Within r2SCAN+rVV10, silicon carbide (P-6m2, no. 187) (at 4 GPa) is found to have a mean atomic volume of 12.7 A^3/atom. As measured, SiC (R3m) at ambient pressure has a volume of 10.36 Å³/atom (diffraction).

Within r2SCAN, HgZnSSe (P3m1, no. 156) (+1% biaxial strain in the (0001) plane) is found to have a mean atomic volume of 24.5 A^3/atom.

Within PBEsol, sodium carbonate (P6_3/mcm, no. 193) is found to have a mean atomic volume of 10.9 A^3/atom. In the lab, Na2CO3 (C2/m) shows a volume of 11.52 Å³/atom (diffraction).

bismuth iron oxide (Bi3FeO) (Pm-3m, no. 221) was studied in MACE-MPA-0 (machine-learned potential) (remark: not the ground state), where its mean atomic volume equals 25.0 A^3/atom.

Within r2SCAN, tantalum titanium silicide (TaTiSi) (I4/mmm, no. 139) is found to have a mean atomic volume of 15.5 A^3/atom.

intermetallic NiAuSn (I4/mmm, no. 139) (-1.5% uniaxial strain along [100]) was studied in LDA, where its mean atomic volume equals 16.6 A^3/atom.

Within PET-OMat-S (machine-learned potential), MoCoRh5In (Pmmm) is found to have a mean atomic volume of 14.5 A^3/atom.

SnZrSiGeO7 (P1, no. 1) was studied in HSE03, where its mean atomic volume equals 13.3 A^3/atom.

Within r2SCAN, Al6P2As3Sb (Pmm2, no. 25) is found to have a mean atomic volume of 23.0 A^3/atom.

Within PBEsol, yttrium niobium nitride (YNbN2) (P6_3/mmc, no. 194) is found to have a mean atomic volume of 11.9 A^3/atom.

Mg2SnPbPAs3 (P1) was studied in r2SCAN+rVV10, where its mean atomic volume equals 27.5 A^3/atom.

yttrium rhodium carbide (YRhC2) (Amm2, no. 38) (-2% uniaxial strain along [010]) was studied in HSE06, where its mean atomic volume equals 13.2 A^3/atom.

Within r2SCAN, Al3Ga2P3Se3 (Pmm2, no. 25) is found to have a mean atomic volume of 22.5 A^3/atom.

intermetallic CuPt4 (I4/m, no. 87) was studied in MEAM (force field), where its mean atomic volume equals 14.5 A^3/atom.

Within LDA, half-Heusler MgPtSb is found to have a mean atomic volume of 20.5 A^3/atom.

bismuth gallium oxide (BiGaO3) (Cm, no. 8) was studied in HSE06, where its mean atomic volume equals 13.2 A^3/atom.